CaTiF5 (C2/c): theory against experiment

Volume. Calculations give 15.07 Å³/atom with HSE, 14.77 Å³/atom with GGA-PBEsol, 14.89 Å³/atom with r²SCAN, 14.62 Å³/atom with N12, 14.76 Å³/atom with r2SCAN+D3(BJ), 14.8 Å³/atom with r2SCAN+U+rVV10, 15.4 Å³/atom with SevenNet-0 (machine-learned potential), 15.1 Å³/atom with SevenNet-0+D3(BJ) (machine-learned potential), 15.4 Å³/atom with GGA-PBE, 14.95 Å³/atom with r2SCAN+U, 14.73 Å³/atom with r2SCAN+rVV10 and 14.99 Å³/atom with HISS. Experiment gives 14.94 Å³/atom (293 K, diffraction).